Simulation summary

When Ge on the Sb site (next to 2 S, 2 Se and 1 Te) in AsSb3STe2Se3 (space group Cm) (1 in 9) is calculated with PBEsol, the cell length a is 14.15 angstrom, the b lattice parameter is 3.936 angstrom, the lattice parameter c is 9.717 angstrom, the doped-site bond distance d_avg, averaged over the 5 nearest neighbours is 2.791 angstrom and the volume change per atom is -1.736 %.
When Ni on the Mn site in manganese aluminium boride MAB phase (1 in 10) is calculated with PBE, the cell length a is 2.903 angstrom, the b lattice parameter is 11.07 angstrom, the lattice parameter c is 2.830 angstrom, the doped-site bond distance d_avg, averaged over the 6 nearest neighbours is 2.149 angstrom and the volume change per atom is 0.342 %.
When YAgMg (space group P-62m) is calculated with r²SCAN, the cell length a is 7.099 angstrom, the lattice parameter c is 4.832 angstrom, the ρ_calc is 5.221 g/cc, the mean nearest-neighbour (NN) spacing is 2.922 angstrom and the mean separation ⟨d⟩ between silver and its 6 closest neighbors is 2.877 angstrom. As measured, YAgMg (P-62m) has a = 7.661, c = 4.138 Å (diffraction).
We ran r²SCAN on NiAs-type BaO (space group P63/mmc) and found that its cell length a is 3.787 angstrom and its lattice parameter c is 6.617 angstrom.
We ran PBE on ordered Ni2Ge0.25Si0.75 (space group Pm) and found that its cell length a is 5.078 angstrom, its b lattice parameter is 3.751 angstrom, its lattice parameter c is 7.122 angstrom and its ∠(a, c) of the conventional cell is 90.30 degrees.
When fcc technetium is calculated with PBE, the cell length a is 3.868 angstrom, the ρ_calc is 11.23 g/cc, the mean nearest-neighbour (NN) spacing is 2.735 angstrom and the mean separation ⟨d⟩ between technetium and its 12 closest neighbors is 2.735 angstrom. When Tc (hex, P63/mmc) is measured, the density is 11.5 g/cm³.
We ran PBEsol on Ag on the Cd site in Be3CdO4 (space group Pm) (1 in 4) and found that its cell length a is 4.524 angstrom, its b lattice parameter is 2.807 angstrom, its lattice parameter c is 5.950 angstrom, its doped-site bond distance d_avg, averaged over the 4 nearest neighbours is 2.201 angstrom and its volume change per atom is -0.322 %.
We ran PBEsol on Cu3Ti-type Cu3Sn and found that its cell length a is 4.259 angstrom, its b lattice parameter is 5.450 angstrom, its lattice parameter c is 4.775 angstrom, its ρ_calc is 9.271 g/cc, its mean nearest-neighbour (NN) spacing is 2.598 angstrom and its minimum interatomic distance is 2.566 angstrom. In experiments on it, a = 4.32, b = 5.49, c = 4.74 Å (diffraction, on the paper's own axes) and the density is 8.9 g/cm³ (orthorhombic Cu3Ti type).
We ran PBEsol on niobium tetratelluride (space group P4/mcc) and found that its cell length a is 6.487 angstrom, its lattice parameter c is 6.787 angstrom, its ρ_calc is 7.015 g/cc, its mean nearest-neighbour (NN) spacing is 2.868 angstrom and its mean separation ⟨d⟩ between niobium and its 8 closest neighbors is 2.868 angstrom. Experimentally, it has a = 6.499, c = 6.837 Å (diffraction).
When ordered Mg0.5Zn0.5O (space group Cm) is calculated with PBE, the cell length a is 11.87 angstrom, the b lattice parameter is 3.303 angstrom, the lattice parameter c is 5.677 angstrom and the ∠(a, c) of the conventional cell is 118.1 degrees.
When Co on the Cu site in chalcopyrite copper indium disulfide (space group I-42d) (1 in 8) is calculated with PBEsol, the cell length a is 5.497 angstrom, the lattice parameter c is 10.98 angstrom, the doped-site bond distance d_avg, averaged over the 4 nearest neighbours is 2.208 angstrom and the volume change per atom is -0.137 %.
When Ga4TeSe2S (space group P3m1) is calculated with PBE+D3(BJ), the cell length a is 3.824 angstrom and the lattice parameter c is 15.86 angstrom.
When YNi2Si2 (space group I4/mmm) is calculated with PBEsol, the cell length a is 3.925 angstrom, the lattice parameter c is 9.450 angstrom, the ρ_calc is 5.987 g/cc, the mean nearest-neighbour (NN) spacing is 2.428 angstrom and the minimum interatomic distance is 2.279 angstrom. In experiments on it, a = 3.955, c = 9.568 Å (powder, X-ray diffraction).
When Ti on the Al site in MgScAlO4 (space group R3m) (under +0.5% of biaxial strain in the (0001) plane (on the ordered crystal's own axes), 1 in 4) is calculated with PBE, the cell length a is 3.285 angstrom, the lattice parameter c is 25.29 angstrom, the doped-site bond distance d_avg, averaged over the 5 nearest neighbours is 1.991 angstrom and the volume change per atom is 1.305 %.
We ran PBEsol on ScIn2AlO6 (space group R3) and found that its cell length a is 5.275 angstrom and its lattice parameter c is 13.99 angstrom.
When TaAsP (space group C2/m) is calculated with PBEsol, the cell length a is 9.058 angstrom, the b lattice parameter is 3.300 angstrom, the lattice parameter c is 7.651 angstrom, the ρ_calc is 9.485 g/cc, the mean nearest-neighbour (NN) spacing is 2.536 angstrom and the ∠(a, c) of the conventional cell is 118.6 degrees.
We ran PBEsol on a film, in (11-20) orientation, of ordered In0.5Ga0.5N (about 8 Å thick (on the ordered crystal's own axes)) and found that its cell length a is 5.493 angstrom, its b lattice parameter is 5.804 angstrom, its mean nearest-neighbour (NN) spacing is 1.956 angstrom and its separation of the outermost nuclei along the surface normal is 7.068 angstrom.
We ran PBEsol on Si on the Al site in Ga2AlN3 (space group I-4m2) (1 in 5) and found that its cell length a is 3.154 angstrom, its lattice parameter c is 13.35 angstrom, its doped-site bond distance d_avg, averaged over the 4 nearest neighbours is 1.784 angstrom and its volume change per atom is 0.031 %.
We ran PBE on PdAuSn8 (space group C222) and found that its cell length a is 6.591 angstrom, its b lattice parameter is 11.72 angstrom, its lattice parameter c is 6.629 angstrom, its ρ_calc is 8.130 g/cc, its mean nearest-neighbour (NN) spacing is 2.841 angstrom and its minimum interatomic distance is 2.828 angstrom.
We ran r²SCAN on rhombohedral FeF3 (space group R-3c) (remark: not the ground state) and found that its cell length a is 5.020 angstrom and its lattice parameter c is 13.46 angstrom. In the lab, it shows a = 5.198, c = 13.331 Å (VF3 type).
We ran PBEsol on Co on the Ru site (site 2 of 2) in NbRu3 (space group P4/mmm) (under -1.6% of biaxial strain in the (001) plane, 1 in 24) and found that its cell length a is 3.788 angstrom, its lattice parameter c is 3.901 angstrom, its doped-site bond distance d_avg, averaged over the 12 nearest neighbours is 2.677 angstrom and its volume change per atom is -0.459 %.
When Ba3TaTi2O9 (space group P-3m1) is calculated with PBE, the cell length a is 5.739 angstrom and the lattice parameter c is 7.036 angstrom.
When Al substituting for Si (site 1 of 4) in Si4CGe3 (space group R3m) (6.25% Al) is calculated with r²SCAN, the cell length a is 3.722 angstrom, the lattice parameter c is 37.13 angstrom, the doped-site bond distance d_avg, averaged over the 4 nearest neighbours is 2.382 angstrom and the volume change per atom is 0.345 %.
We ran PBE on TaNbO5 (space group Pm) and found that its cell length a is 3.867 angstrom, its b lattice parameter is 3.881 angstrom and its lattice parameter c is 6.840 angstrom.
We ran PBE on Pb on the In site in YSc2In2N5 (space group R-3m) (1 in 6) and found that its cell length a is 3.347 angstrom, its lattice parameter c is 40.20 angstrom, its doped-site bond distance d_avg, averaged over the 6 nearest neighbours is 2.471 angstrom and its volume change per atom is 1.906 %.
When Lu2CoAl8 (space group Cmmm) is calculated with PBEsol, the cell length a is 5.847 angstrom, the b lattice parameter is 5.860 angstrom and the lattice parameter c is 10.93 angstrom.
When Cd on the Cu site in copper silver sulfide (space group Pnma) (12.5% Cd) is calculated with PBE, the cell length a is 8.683 angstrom, the b lattice parameter is 4.031 angstrom, the lattice parameter c is 6.671 angstrom, the doped-site bond distance d_avg, averaged over the 3 nearest neighbours is 2.593 angstrom and the volume change per atom is 4.515 %.
When Mg2Ti3O8 (space group C2/m) is calculated with PBE, the cell length a is 10.41 angstrom, the b lattice parameter is 5.972 angstrom, the lattice parameter c is 4.975 angstrom, the ρ_calc is 3.671 g/cc, the mean nearest-neighbour (NN) spacing is 1.967 angstrom and the ∠(a, c) of the conventional cell is 110.5 degrees.
When Zr on the Hf site (site 2 of 4) in Hf4N3 (space group R3m) (6.25% Zr) is calculated with PBE, the cell length a is 3.195 angstrom, the lattice parameter c is 31.73 angstrom, the doped-site bond distance d_avg, averaged over the 3 nearest neighbours is 2.285 angstrom and the volume change per atom is 0.251 %.
We ran r²SCAN on Si5GeN8 (space group Cc) and found that its cell length a is 7.805 angstrom, its b lattice parameter is 13.56 angstrom, its lattice parameter c is 5.675 angstrom and its ∠(a, c) of the conventional cell is 90.60 degrees.
We ran PBEsol on TiWAl6 (space group P4/mmm) and found that its cell length a is 3.792 angstrom, its lattice parameter c is 8.391 angstrom, its ρ_calc is 5.417 g/cc, its mean nearest-neighbour (NN) spacing is 2.681 angstrom and its mean separation ⟨d⟩ between titanium and its 12 closest neighbors is 2.775 angstrom.
We ran PBE+D3(BJ) on BiSbTe3 (space group Cm) and found that its cell length a is 20.23 angstrom, its b lattice parameter is 4.327 angstrom, its lattice parameter c is 14.17 angstrom, its ρ_calc is 7.276 g/cc, its mean nearest-neighbour (NN) spacing is 3.051 angstrom and its ∠(a, c) of the conventional cell is 128.0 degrees.